We ran DFT-PBEsol on Pt2AuAg in P2/m and found that its lattice constant a is 4.832 Å, its lattice constant b is 2.784 Å, its lattice constant c is 4.953 Å, its density is 18.34 g/cm³, its mean distance to the nearest neighbour is 2.784 Å and its β of the conventional cell is 109.2 °.
When Rb2KTaO8 in I-42m is calculated with DFT-r2SCAN, the volume is 16 Å³ per atom.
When GaBAs2 in P3m1 is calculated with PBE+D3 (remark: doubtful), the density of states within about 0.2 eV of the Fermi level is 0.039 states/eV per atom.
When delafossite AgInO2 in R-3m is calculated with DFT-r2SCAN, the calculated smallest direct gap is 1.488 eV. In experiments on AgInO2 (R-3m), the smallest direct gap is 3.0 eV (3-layer polytype, powder, diffuse reflectance).